crystal; space group; case; measured; functional; remark; E_vac − E_VBM [eV]
Sr3P4; Fdd2; (010) surface, 4.3 Å film; -; PBE; -; 3.23
zinc-blende ZnS; F-43m; (110) surface, 3.8 Å film; ionisation energy 7.5 eV ((110) face, photoemission); PBEsol; -; 6.07
MoSeTe; Pm; nanosheet, 2 layers; -; LDA; doubtful; 5.14
In2AlAs3; I-4m2; (100)-oriented surface, 10.5 Å film; -; optB88-vdW; -; 5.02